DFT results

DFT (r2SCAN) run on CoFeB2 [Amm2] (remark: without LO-TO splitting) finished: ω_max(Γ) = 731 1/cm
PET-OMAD-S (machine-learned potential) run on ZrTi4VN6 [P3m1] (remark: without LO-TO splitting) finished: ω_max(Γ) = 611 1/cm
PBEsol+D3(BJ) run on zinc-blende GaN [F-43m], +1.2% equibiaxial strain in (110) (remark: without LO-TO splitting) finished: ω_max(Γ) = 540 1/cm; vs expt.: unstrained GaN (F-43m): highest zone-centre phonon 552 cm⁻¹
DFT (PBEsol) run on InGaSbP [P4/nmm] (remark: without LO-TO splitting) finished: ω_max(Γ) = 208 1/cm